| crystal | symmetry | experimental value | method | remark | theoretical band gap [eV] |
|---|---|---|---|---|---|
| orthorhombic Be1 Mg1 S2 | Pna2_1 | - | HSE06 | - | 5.13 |
| orthorhombic Pb1 Se2 Tl1 | Pmmn | - | HSE06 | - | 0.00 |
| TmMoO4F | P21/c | - | r2SCAN+rVV10 | 4f levels left out | 4.13 |
| Mg2TeS | I-42d | - | DD-r2SCANH with spin-orbit coupling | - | 4.16 |
| cubic Cd1 Mg3 Te4 | P-43m | Cd1 Mg3 Te4 (alloy, F-43m): band gap = 2.8 eV (film) | DD-RSH-CAM with spin-orbit coupling | - | 3.09 |
| tetragonal lead-tin yellow type I | P4_2/mbc | - | HSE06 | - | 3.23 |
| monoclinic As1 Sb3 Te6 | P2_1/m | - | HSE06 | - | 0.36 |
| hexagonal Bi1 Pd2 Te1 | P-6m2 | - | r2SCAN+rVV10 | - | 0.00 |
| NaSbI4 | C2/m | - | HSE06 | - | 2.02 |
| Sr4GeN4 | P21/c | - | TASK | - | 2.32 |
| monoclinic C5 Ta2 Ti4 | C2/m | - | r²SCAN | - | 0.00 |
| Sr2CoTeO6 | R-3 | - | r2SCAN+U | - | 2.47 |
| MgZnPtO4 | Imma | - | HSE06 | - | 2.70 |
| monoclinic Cs1 S2 Sb1 | P2_1/c | - | HSE06 | - | 2.62 |
| tetragonal Be1 O7 Si2 Sr2 | P-42_1m | - | HSE06 | - | 6.80 |
| monoclinic As4 Ca3 Ge2 | P2_1/c | - | DD-r2SCANH with spin-orbit coupling | - | 1.27 |